DFT results

With HSE, we obtain for Ba3GaO (Pm-3m) (remark: without LO-TO splitting) a top zone-centre optical mode of 161 1/cm.

Calculations on BaScNi2Si2 (P4mm) with r²SCAN yield an atomic volume of 20 Å³ per atom.

With GGA-PBEsol, we obtain for Sc2TeSe (P-6m2) (+3% uniaxial strain along [0001]) a N(E) within ~0.2 eV of E_F of 0.809 states/eV per atom, a mean carrier speed at the Fermi energy of 2.963 10⁵ m/s, an isotropically averaged Drude plasma energy of 3.143 eV, an unscreened plasma energy in the basal plane of 3.038 eV, an intraband plasma frequency ω_p (E ∥ c) of 3.344 eV and a bulk resistivity × MFP, directional mean of 17.80 10⁻¹⁶ Ω m².

Calculations on NbHf3C4 (Pmmm) with PBEsol+DMFT yield a theoretical bandgap of 0.0 eV.

With GGA-PBEsol, we obtain for SrCa4S5 (C2/m) (remark: without LO-TO splitting) a top zone-centre optical mode of 277 1/cm.

Calculations on InAl2N3 (P3m1) (+1% uniaxial strain along [0001]) with r²SCAN yield a ΔE vs. the undeformed cell of 1.325 meV atom⁻¹ and a uniaxial stress (tension positive) of 3.705 GPa.

Calculations on cubic perovskite BaNbO3 with GGA-PBEsol yield an atomic volume of 14 Å³ per atom. In the lab, it shows a volume of 13.18 Å³/atom (diffraction).

With r2SCAN+SOC, we obtain for ScZrW4 (F-43m) a N(E) within ~0.2 eV of E_F of 0.610 states/eV per atom.